Calculated properties

Within r²SCAN, Ba₂AlSi₃ (space group P6̄m2) is found to have an average volume per atom of 26.7 Å^3/atom.

Within r²SCAN, SrCaNi₂P₂ (space group P6̄m2) is found to have an average volume per atom of 18.8 Å^3/atom.

Within HSE, Ca₂SnS₃ (space group P2₁/c) is found to have an average volume per atom of 24.0 Å^3/atom.

La₂BCN (space group I4mm) was studied in r²SCAN+rVV10, where its average volume per atom equals 16.4 Å^3/atom.

Within r²SCAN+rVV10, SiP₂OF₂ (space group P1) is found to have an average volume per atom of 17.9 Å^3/atom.

Within GGA-PBE, Heusler Co₂MnSn is found to have an average volume per atom of 13.4 Å^3/atom. Measurements on it find a volume of 13.57 Å³/atom (diffraction).

Within r²SCAN+rVV10, Cs2O2 (space group Immm) is found to have an average volume per atom of 25.4 Å^3/atom. When it is measured, the volume is 26.11 Å³/atom (diffraction).

GeSi9 (space group I-4m2) was studied in HSE, where its average volume per atom equals 20.4 Å^3/atom.

La₃Ru₂CuI (space group R3m) was studied in r²SCAN, where its average volume per atom equals 26.9 Å^3/atom.

Within r²SCAN, NbS₂ (space group P3̄m1) is found to have an average volume per atom of 20.4 Å^3/atom.

Within r²SCAN, Pd₂PtTl₃ (space group Cccm) is found to have an average volume per atom of 21.7 Å^3/atom.

Within r²SCAN+rVV10, TlHg2InTe4 (space group I-42m) is found to have an average volume per atom of 33.5 Å^3/atom.

SrSnAs (space group P4/nmm) was studied in r²SCAN, where its average volume per atom equals 30.3 Å^3/atom.

Within r²SCAN+rVV10, CsHgI3 (space group Pmm2) is found to have an average volume per atom of 42.7 Å^3/atom.

Within r²SCAN, Li₂YSn (space group Fm3̄m) is found to have an average volume per atom of 19.4 Å^3/atom.

Within GGA-PBE, Pd₂SnPo (space group P6̄m2) is found to have an average volume per atom of 22.5 Å^3/atom.